First-principles data

formula; space group; case; theory; volume [A^3/atom]; expt.
potassium tetrafluoroscandate; I-4m2; -; LDA; 15.0; KScF4 (C2/m): volume 16.71 Å³/atom (293 K, diffraction)
Ag10Cu2Sn3Sb; Pm; -0.8% uniaxial strain along [010]; PBEsol; 17.6; -
ordered Na2S0.5Se0.5; P4/mmm; -1% biaxial strain in the (001) plane; LDA; 22.9; -
TaCo2As12; C2/c; -; PBE; 18.6; -